{"formula": "LiO", "sg": "P-6m2", "case": "+3% shear strain between [0001] and [11-20]", "xc": "DFT-PBEsol", "energy relative to the unstrained structure [meV per atom]": 0.255, "shear stress [GPa]": 0.327}
{"formula": "rhombohedral As1 Be1 K2 P1 Rb2", "sg": "R3m, rhombohedral", "xc": "PBE0", "atomic volume [Å^3/atom]": 35.6}
{"formula": "tetragonal Al3 Ga2 Sb5", "sg": "I-4m2, tetragonal", "xc": "M06", "theoretical bandgap [eV]": 1.65}
{"formula": "monoclinic Ag1 Ga2 I1 S3", "sg": "Cm, monoclinic", "xc": "DFT-HSE06", "minimum optical phonon frequency ω_min at the Γ point (imaginary modes negative) [cm^-1]": 28.01}
{"formula": "α-B", "sg": "R-3m, rhombohedral", "case": "+1.2% biaxial strain in the (0001) plane", "xc": "MACE-MPA-0+D3(BJ) (machine-learned potential)", "atomic volume [Å^3/atom]": 7.1, "experimental value": "unstrained B (R-3m): volume = 7.32 Å³/atom (diffraction)"}
{"formula": "Ga4BAs5", "sg": "I-4m2", "xc": "DFT-r2SCAN", "enthalpy of formation [eV per atom]": -0.27}
{"formula": "CaHgBr2", "sg": "R-3m", "xc": "DFT (LDA)", "K0 [GPa]": 15}
{"formula": "Li2TiN2", "sg": "P-3m1", "xc": "DFT-PBEsol", "atomic volume [Å^3/atom]": 8.7}
{"formula": "Al1 Sb1", "case": "+1% biaxial strain in the (111) plane", "xc": "HSEsol", "theoretical bandgap [eV]": 1.61, "experimental value": "unstrained Al1 Sb1 (zincblende, F-43m): band gap = 1.6 eV (0 K)"}
{"formula": "rhombohedral Al5 As2 P2 Sb1", "sg": "R3m, rhombohedral", "case": "at 6 GPa", "xc": "r2SCAN+SOC", "atomic volume [Å^3/atom]": 21.6}
{"formula": "tetragonal Ga3 P1 Sb2", "sg": "I-4m2, tetragonal", "case": "at 1 GPa", "xc": "M06-SX", "theoretical direct gap Eg,dir [eV]": 0.996}
{"formula": "cubic Au7 Ni1", "sg": "Fm-3m, cubic", "xc": "PET-OMat-S (machine-learned potential)", "minimum optical phonon frequency ω_min at the Γ point (imaginary modes negative) [cm^-1]": 32.64}
{"formula": "orthorhombic Hg1 Mg3 Se2 Te2", "sg": "Cmm2, orthorhombic", "xc": "DFT-PBEsol", "theoretical bandgap [eV]": 1.02}
{"formula": "RuAl2", "sg": "I4/mmm", "xc": "r2SCAN-L", "atomic volume [Å^3/atom]": 13.7}
{"formula": "tetragonal C1 Hf3 N3 Ti1", "sg": "I4mm, tetragonal", "xc": "DFT-PBEsol", "C33 [GPa]": 562.0, "C44 [GPa]": 159.4, "Poisson's ratio νH in the Hill approximation": 0.219, "polycrystalline P-wave velocity [km s⁻¹]": 6.628, "aggregate shear-wave velocity VS [km s⁻¹]": 3.976, "Debye temperature from elastic wave velocities [K]": 585.7}
{"formula": "orthorhombic O2 Si1", "sg": "Ibam, orthorhombic", "xc": "r2SCAN+D3(BJ)-ATM", "enthalpy of formation [eV per atom]": -3.03, "experimental value": "O2 Si1 (phase not stated): formation enthalpy = -910.9 kJ/mol (298.15 K, solid)"}
{"formula": "rhombohedral Al4 Pt1 Si1", "sg": "R-3m, rhombohedral", "xc": "DFT-r2SCAN", "lattice parameter a [Å]": 4.223, "unit cell dimension c [Å]": 20.36, "density [g/cm3]": 5.245, "average nearest-neighbor distance ⟨dNN⟩ [Å]": 2.516}
{"formula": "rhombohedral Hf1 O3 Sr1", "sg": "R-3c, rhombohedral", "xc": "DFT-HSE06", "density [g/cm3]": 7.686, "average nearest-neighbor distance ⟨dNN⟩ [Å]": 2.164, "lattice parameter a [Å]": 5.779, "unit cell dimension c [Å]": 14.08, "average distance from the Hf site to its 6 nearest neighbors [Å]": 2.068, "experimental value": "Hf1 O3 Sr1 (perovskite): density = 7.74 g/cm³ (from unit-cell volume)"}
{"formula": "tetragonal Al2 K1 Na1 Si2", "sg": "P4mm, tetragonal", "xc": "SevenNet-0 (machine-learned potential)", "atomic volume [Å^3/atom]": 24.0}
{"formula": "tetragonal Cu1 In3 Sb2 Te2", "sg": "P-4m2, tetragonal", "case": "-1% uniaxial strain along [100]", "xc": "DFT-r2SCAN", "remark": "without LO-TO splitting", "top zone-centre optical mode [cm^-1]": 186}
{"formula": "LiVTe2", "sg": "P63/mmc", "case": "+1% biaxial strain in the (0001) plane", "xc": "DFT (LDA)", "atomic volume [Å^3/atom]": 20.4}
{"formula": "rhombohedral Li3 Nb1 S3 Te1", "sg": "R3m, rhombohedral", "case": "+1% biaxial strain in the (0001) plane", "xc": "DFT-HSE06", "theoretical bandgap [eV]": 3.11}
{"formula": "trigonal Al5 As6 In1", "sg": "P-31m, trigonal", "case": "-3% uniaxial strain along [1-100], other dimensions held", "xc": "DFT-r2SCAN", "average nearest-neighbor distance ⟨dNN⟩ [Å]": 2.603, "shortest Al–neighbor distance in the first coordination shell [Å]": 2.573, "maximum first-shell Al–neighbour separation r_max [Å]": 2.697}
{"formula": "BaSrZn", "sg": "F-43m", "xc": "DFT-HSE06", "enthalpy of formation [eV per atom]": 0.02}
{"formula": "tetragonal Br4 In1 Na1", "sg": "I-4, tetragonal", "xc": "DFT-r2SCAN", "atomic volume [Å^3/atom]": 39.4, "experimental value": "Br4 In1 Na1 (P212121): volume = 32.80 Å³/atom (diffraction)"}
{"formula": "zinc-blende SiGe", "sg": "F-43m", "xc": "DFT-r2SCAN", "atomic volume [Å^3/atom]": 21.3}
{"formula": "Cs2H4AsP", "sg": "Imm2", "xc": "DFT-HSE06", "theoretical bandgap [eV]": 2.47}
{"formula": "tetragonal Au1 Cs2 Cu1 I6", "sg": "I4/mmm, tetragonal", "xc": "MACE-MPA-0 (machine-learned potential)", "remark": "without LO-TO splitting", "top zone-centre optical mode [cm^-1]": 250}
{"formula": "orthorhombic Ag1 Pd2 Sr2", "sg": "Immm, orthorhombic", "case": "+1.5% shear strain between [010] and [100]", "xc": "DFT-r2SCAN", "minimum optical phonon frequency ω_min at the Γ point (imaginary modes negative) [cm^-1]": 70.92}
{"formula": "AlIn3P2AsSb", "sg": "P1", "xc": "DFT-r2SCAN", "atomic volume [Å^3/atom]": 27.0}
{"formula": "trigonal Hg1 Mg1 S2", "sg": "P3m1, trigonal", "xc": "DFT-HSE06", "theoretical direct gap Eg,dir [eV]": 1.510}
{"formula": "orthorhombic Hf1 Si1 Zr1", "sg": "Ima2, orthorhombic", "xc": "mBEEF", "atomic volume [Å^3/atom]": 18.6}